Simulation summary

1. BaAs (space group P-62m, hexagonal): HSE06 computed least direct gap 1.09 eV
2. LuCuW2O8 (space group P2/c, monoclinic): r2SCAN+rVV10 volume 11.8 Å³/atom [measured: volume = 12.02 Å³/atom (diffraction)]
3. MnCoGa (space group P4/mmm): r2SCAN shear modulus 73 GPa, Young's modulus 182 GPa
4. Mn3CoSi (space group P213, cubic), (201) face: r2SCAN surface energy 2.04 J/m2
5. olivine-type Mg2GeS4: r2SCAN+rVV10 lattice thermal conductivity in its best direction at 300 K by the Boltzmann equation in r2SCAN 6.27 W/(m K), rise in the lattice thermal conductivity in r2SCAN with dispersion forces at 300 K with one isotope of each element 1.9 %
6. Cu2MgSiSeS3 (space group Pmn21, orthorhombic): r2SCAN+rVV10 with independent particles and HSE06's gap, where absorption reaches 1 per μm (remark: by direct transitions alone, 0.27 eV above the indirect gap) photon energy at which absorption reaches 1 per μm 3.05 eV
7. CaPdGe (space group Pnma, orthorhombic): r2SCAN, with independent particles film's extinction coefficient k at 365 nm 2.02, film's refractive index n at 365 nm 1.85
8. TiCrAs2 (space group Pmma, orthorhombic): r2SCAN shear modulus 67 GPa, Young's modulus 166 GPa
9. Sc5MoN6 (space group C2/m, monoclinic): r2SCAN bulk modulus 222 GPa
10. FeSe2 (space group Pa-3, cubic), temperature: 300: Boltzmann equation in PET-MAD, on a structure that the potential relaxed and DFT didn't mean lattice thermal conductivity at 300 K by the Boltzmann equation in a learned potential 23.32 W/(m K), lattice thermal conductivity in its best direction at 300 K by the Boltzmann equation in a learned potential 23.32 W/(m K), lattice thermal conductivity in its worst direction at 300 K by the Boltzmann equation in a learned potential 23.32 W/(m K), ratio of the best direction's lattice thermal conductivity to the worst's at 300 K by the Boltzmann equation in a learned potential 1.00, mean lattice thermal conductivity with one isotope of each element at 300 K by the Boltzmann equation in a learned potential 28.27 W/(m K), mean width of the phonons, as a share of their frequency, at 300 K by the Boltzmann equation in a learned potential 0.20 % [measured: FeSe2 (Pnnm): thermal conductivity = 7.96 W/(m K) (polycrystal, 99.7% dense, 300 K, less the electrons' part, laser flash)]
11. ScRu6P4 (space group P-6m2): r2SCAN root-mean-square Fermi velocity 3.51 10⁵ m/s, plasma frequency along a 2.04 eV, plasma frequency along b 2.04 eV, plasma frequency along c 4.45 eV
12. NiPd3Si4 (space group P21/m, monoclinic): r2SCAN with the coupling to phonons Sommerfeld coefficient γ in r2SCAN 6.65 mJ/(mol K²)